First-principles data

TeAsCl, 2D slab by N12 -> theoretical widest gap near the Fermi level 1.808 eV, theoretical gap between filled and empty levels 1.808 eV
CsBr₃ (caesium tribromide) (space group Pnma) by HSE06 -> theoretical widest gap near the Fermi level 3.507 eV, theoretical gap between filled and empty levels 3.507 eV
strontium calcium lead sulfide Sr₂CaPbS₄ (space group P2/m), neutral Pb_Ca, supercell of 32 atoms by SCAN0 -> theoretical widest gap near the Fermi level 4.052 eV, theoretical gap between filled and empty levels 4.052 eV
ordered Ga₀.₆₂₅Al₀.₃₇₅As (space group P4̄m2), Te_As (next to 1 Al and 3 Ga), 1-in-32 replacement by HSE06 (remark: doubtful: the k-mesh, or the interpolation on it, may be too coarse) -> theoretical widest gap near the Fermi level 1.679 eV
zinc blende magnesium selenide, Sb_Se, 1-in-27 replacement by DD-r2SCANH -> theoretical widest gap near the Fermi level 1.644 eV, net spin moment of the cell 1 μB, largest spin moment on one atom 0.472 μB [lab value: undoped MgSe (zinc blende, F-43m): band gap = 4.05 eV (300 K)]
CuTiO₃ (copper(II) titanate) (space group P1̄), P_O (site 3 of 3), 1-in-18 replacement by HSE06 -> theoretical widest gap near the Fermi level 1.038 eV, theoretical gap between filled and empty levels 0.549 eV, net spin moment of the cell 1 μB, largest spin moment on one atom 0.727 μB
Mn2InTaO6 (space group R3), neutral Mn-on-In antisite, 40-atom cell by PBEsol -> theoretical widest gap near the Fermi level 1.067 eV, theoretical gap between filled and empty levels 0.000 eV
rubidium lithium lead chloride RbLiPbCl₆ (space group P312), neutral Krᵢ, supercell of 27 atoms by HSE06 -> theoretical widest gap near the Fermi level 4.240 eV, theoretical gap between filled and empty levels 2.917 eV
BiNa₂SbO₄ (space group C2), N_O (3-fold site), 1-in-16 replacement by r2SCANh -> theoretical widest gap near the Fermi level 1.372 eV, theoretical gap between filled and empty levels 1.372 eV, net spin moment of the cell 1 μB, largest spin moment on one atom 0.287 μB
tetragonal dizinc titanate, As_Zn (6-fold site), 1-in-8 replacement by PBEsol -> theoretical widest gap near the Fermi level 1.346 eV, theoretical gap between filled and empty levels 0.000 eV [lab value: undoped Zn2TiO4 (cubic inverse spinel, Fd-3m): optical gap = 3.56 eV (direct Tauc plot, phase assigned within multiphase powder, diffuse reflectance Tauc plot)]
LiSeAsS (space group Pm) by PBEsol -> theoretical widest gap near the Fermi level 0.303 eV, theoretical gap between filled and empty levels 0.303 eV
calcium gallium oxide Ca₂Ga₂O₅ (space group Ima2) by LDA -> theoretical widest gap near the Fermi level 2.312 eV, theoretical gap between filled and empty levels 2.312 eV
Zn₆S₃Se₂Te (space group C222) by WC -> theoretical widest gap near the Fermi level 1.298 eV, theoretical gap between filled and empty levels 1.298 eV
indium gallium aluminum phosphide InGaAl₂P₄ (space group I4̄), Si_Al (site 2 of 2), 1-in-10 replacement by PBEsol -> theoretical widest gap near the Fermi level 1.508 eV, theoretical gap between filled and empty levels 0.000 eV
MgO₂ (magnesium dioxide) (space group Pa3̄), As_Mg, 1-in-16 replacement by rev-vdW-DF2 (remark: doubtful: the cell's symmetry or starting geometry may have kept it from a lower structure) -> theoretical widest gap near the Fermi level 1.795 eV, theoretical gap between filled and empty levels 0.000 eV [lab value: MgO2 (Pa-3): optical gap = 4.41 eV (nanostructure, UV-Vis absorption)]
LuH₂Br, neutral V_H (10-fold site) in a sheet, supercell of 32 atoms by HSE12 -> theoretical widest gap near the Fermi level 1.903 eV, theoretical gap between filled and empty levels 0.000 eV
MgSeO₃ (magnesium selenite) (space group Pnma), S_O (site 2 of 2), 1-in-24 replacement by GW (G0W0@r2SCAN) -> theoretical widest gap near the Fermi level 5.588 eV, theoretical gap between filled and empty levels 5.588 eV
wurtzite cadmium(II) selenide (space group P6₃mc), Zn_Cd, 4.17% Zn doping by DD-RSH-CAM (remark: doubtful: differences from other cells or methods may come from unequal k-meshes, smearings or other settings) -> theoretical widest gap near the Fermi level 2.028 eV, theoretical gap between filled and empty levels 2.028 eV [lab value: undoped CdSe (hexagonal, P63mc): band gap = 1.75 eV]
silver niobium oxide AgNb₃O₈ (space group Cm), S_O (site 7 of 8), 12.5% S doping by HISS -> theoretical widest gap near the Fermi level 3.266 eV, theoretical gap between filled and empty levels 3.266 eV
cesium potassium mercury arsenide Cs₂K₂HgAs₂ (space group R3̄m) by r2SCAN -> theoretical widest gap near the Fermi level 0.952 eV, theoretical gap between filled and empty levels 0.952 eV
Ga₄PAs₂Sb (space group Pm) by HSE06 -> theoretical widest gap near the Fermi level 0.658 eV, theoretical gap between filled and empty levels 0.658 eV
TlMgKSiTe₄ (space group I222), Ag_Mg, 1-in-4 replacement by HSE06 -> theoretical widest gap near the Fermi level 1.585 eV, net spin moment of the cell 1 μB, largest spin moment on one atom 0.143 μB
α-PbO2-type tin(IV) oxide, Ca_Sn, 1-in-8 replacement by r2SCAN -> theoretical widest gap near the Fermi level 1.798 eV, theoretical gap between filled and empty levels 0.077 eV [lab value: SnO2 (Pbcn): band gap = 3.74 eV (film, optical transmission)]
indium aluminum phosphide In₄Al₃P₇ (space group R3m) by PBEsol -> theoretical widest gap near the Fermi level 0.990 eV, theoretical gap between filled and empty levels 0.990 eV
ordered Ba₀.₂₅Sr₀.₇₅S (space group P4/mmm), neutral V_Sr (site 1 of 2), supercell of 32 atoms by optPBE-vdW (remark: doubtful: the moment doesn't fit the electron count, so bands are partly filled on this k-mesh) -> theoretical widest gap near the Fermi level 2.379 eV, theoretical gap between filled and empty levels 0.000 eV
CaSrNI (space group R3m), Bi_Ca, 1-in-7 replacement by PBEsol -> theoretical widest gap near the Fermi level 1.387 eV, theoretical gap between filled and empty levels 0.145 eV
KCl₃ (potassium trichloride) (space group P1̄), I_Cl (4-fold site), 1-in-24 replacement by HSE06 -> theoretical widest gap near the Fermi level 3.105 eV, theoretical gap between filled and empty levels 3.105 eV
ordered Sn₀.₁₈₇₅Ge₀.₁₈₇₅Si₀.₆₂₅ (space group Cm), neutral Snᵢ, supercell of 32 atoms by HSE06 -> theoretical widest gap near the Fermi level 0.233 eV, theoretical gap between filled and empty levels 0.233 eV
enargite (Cu₃AsS₄), Ir_As, 1-in-4 replacement by GW (G0W0@r2SCAN) -> theoretical widest gap near the Fermi level 0.541 eV, theoretical gap between filled and empty levels 0.541 eV [lab value: undoped Cu3AsS4 (Pmn21): band gap = 1.24 eV]
La₂GeMoO₈ (space group I4̄), neutral V_O (next to 1 Ge), supercell of 24 atoms by r2SCANh -> theoretical widest gap near the Fermi level 1.796 eV, theoretical gap between filled and empty levels 1.796 eV
dugganite-type V₂Zn₃Pb₃TeO₁₄ by r2SCAN -> theoretical widest gap near the Fermi level 3.491 eV, theoretical gap between filled and empty levels 3.491 eV [lab value: band gap = 3.68 eV (trigonal)]
BaSbAsO₆ (space group P312), neutral V_O, supercell of 27 atoms by LDA -> theoretical widest gap near the Fermi level 2.092 eV, theoretical gap between filled and empty levels 2.092 eV